How well do first-principles methods describe CuAlO(AsO4) (P21/c)?

Volume. Calculations give 12.98 Å³/atom with DFT-r2SCAN. Experiment gives 12.97 Å³/atom (diffraction).

Density. Calculations give 3.92 g/cm³ with DFT-r2SCAN. Measurements give 3.93 g/cm³ (urusovite, calculated from X-ray cell).